First-principles data

SrMgCu10 (No. 47), point defect Pd_Cu (site 4 of 5), 1 in 40 / r2SCAN / lattice constant a: 4.043 Å / unit-cell edge length b: 5.008 Å / lattice constant c: 8.694 Å / ⟨d⟩ from the doped site to its 11 NNs: 2.708 Å / per-atom volume change ΔV/V_0: 0.536 %
WMo3Se4Te4 (No. 25), point defect Fe_Mo (site 3 of 3), 1 in 6 / rVV10 / substitutional energy: 1.49 eV
Ta2NbMo8 (No. 12), (001) face, 20.5 Å film / HSE06 / computed band-gap energy: 0.00 eV
La3ScO6 (No. 38), (010) face, 9.3 Å film / PBEsol / E_vac − E_CBM: 1.84 eV
Ba2La2CoTe2O12 (No. 148) / B3PW91 / computed band-gap energy: 4.30 eV
V3Cu2 (Fmmm) / vdW-DF-cx / mean density of states in a window of roughly ±0.4 eV centred on E_F: 0.772 states/eV per atom
Ga2BP3 (No. 156), (11-20) face, 7.3 Å film / HISS / E_vac − E_CBM: 4.17 eV
Mg2Cd2SeTe3 (No. 6) / PET-MAD-S 1.6 (machine-learned potential) / G_Hill: 12.59 GPa / polycrystalline Young's modulus (Hill): 34.08 GPa / Poisson's ratio (Hill): 0.353 / isotropic aggregate V_P: 3.441 km/s / isotropic aggregate V_S: 1.641 km/s / Debye temperature derived from elastic moduli: 172.0 K
Sr2SnO4 (Cmce) / DD-r2SCANH / computed width of the largest electronic gap close to E_F: 6.053 eV / computed HOMO-LUMO energy gap ΔE_HL: 6.053 eV [experiment: optical gap 4.6 eV (roughly, at an unstated temperature, by optical absorption)]
VIr2Zn (No. 123) / HSEsol / mean density of states in a window of roughly ±0.2 eV centred on E_F: 0.547 states/eV per atom / mean Fermi velocity ⟨v_F⟩: 5.938 10⁵ m/s
Hf2ZrS2Se4 (No. 12) / r2SCAN+D3(BJ) (remark: doubtful) / conduction-band effective mass: 0.53 mₑ
PtAuCuIn (I-4m2), (100) surface, 6.0 Å film / PBEsol / workfunction: 4.63 eV
CsRbTeF6 (No. 143) / DD-RSH-CAM / computed width of the largest electronic gap close to E_F: 9.146 eV / computed HOMO-LUMO energy gap ΔE_HL: 9.146 eV
Y4SnC2Bi (P-6m2) / LDA (remark: doubtful: it includes the strain energy of another functional's geometry) / E_form: -0.61 eV atom⁻¹
CaRhN (No. 123) / r2SCAN+SOC / E_form: -0.72 eV atom⁻¹
FeSi2 (P4/mmm), Ir substituting for Si, 1 in 16 / r2SCAN / lattice constant a: 2.675 Å / lattice constant c: 5.193 Å / ⟨d⟩ from the doped site to its 5 NNs: 2.492 Å / per-atom volume change ΔV/V_0: 1.365 %